| Crystal | Symmetry | System | Method | Remark | Result | experiment |
|---|---|---|---|---|---|---|
| Ca2TiSnO6 | Pmm2, orthorhombic | - | DFT (PBE) | - | me* 1.76 m0 | - |
| cadmium tetraphosphide | P21/c, monoclinic | - | SevenNet-0 (machine-learned potential) | - | cell volume per atom 20.9 Å3/atom | volume 20.67 Å³/atom (diffraction) |
| Mg2CrSeO8 | Amm2, orthorhombic | - | DFT-LDA | - | calculated direct band gap 2.572 eV | - |
| NiCu7 | C2/m, monoclinic | -1.2% equibiaxial strain in (001) | PET-OMat-S (machine-learned potential) | - | energy difference ΔE with respect to the unstrained lattice 3.213 meV atom⁻¹; avg. in-plane stress (+ = tension) -3.765 GPa | - |
| Hg4Cr2As3I3 | Pm | - | DFT (PBEsol) | - | cell parameter a 7.601 angstrom; lattice constant b 4.518 angstrom; c-axis lattice parameter 10.52 angstrom; volumetric mass density 6.952 g/cm³; average nearest-neighbor distance 2.571 angstrom; angle between the a and c axes of the conventional cell 91.73 degrees | - |
| In3As2Sb | Imm2, orthorhombic | [100] axis strained by -3%, remaining dimensions unchanged | MACE-MPA-0 (machine-learned potential) | - | energy difference ΔE with respect to the unstrained lattice 7.130 meV atom⁻¹; applied uniaxial stress (σ > 0 for tension) -2.438 GPa | - |
| NbSnSe4 | - | freestanding sheet | WC | doubtful: it includes the strain energy of another functional's geometry | heat of formation -0.52 eV atom⁻¹ | - |
| zirconium(IV) carbide | P63mc, hexagonal | - | DFT (PBE) | - | cell volume per atom 15.3 Å3/atom | ZrC (Fm-3m): volume 12.98 Å³/atom (298 K, diffraction) |
| Tl3AsSe2S | Cm, monoclinic | -1.6% uniaxial strain parallel to [001] | DFT (PBEsol) | - | direction-averaged hole mass mh (harmonic mean) 0.439 m0 | - |
| W2Mo | P-3m1 | +0.75% biaxial strain in the (0001) plane | PET-MAD-S 1.6 (machine-learned potential) | without LO-TO splitting | top zone-centre optical mode 198 cm⁻¹ | - |
| CoCu | P63/mmc, hexagonal | +0.5% equibiaxial strain in (0001) | DFT (PBEsol) | - | cell parameter a 2.475 angstrom; c-axis lattice parameter 8.312 angstrom; volumetric mass density 9.223 g/cm³; average nearest-neighbor distance 2.475 angstrom; shortest Cu–neighbor distance in the first coordination shell 2.475 angstrom; maximum first-shell bond length around copper 2.522 angstrom | - |
| TiHfCN | P4/mmm, tetragonal | -2% equibiaxial strain in (001) | MS2 | - | density of states N(E) averaged over approximately EF ± 0.2 eV 0.256 states/eV per atom; mean Fermi speed 7.553 10⁵ m/s; energy difference ΔE with respect to the unstrained lattice 21.30 meV atom⁻¹; avg. in-plane stress (+ = tension) -16.03 GPa | - |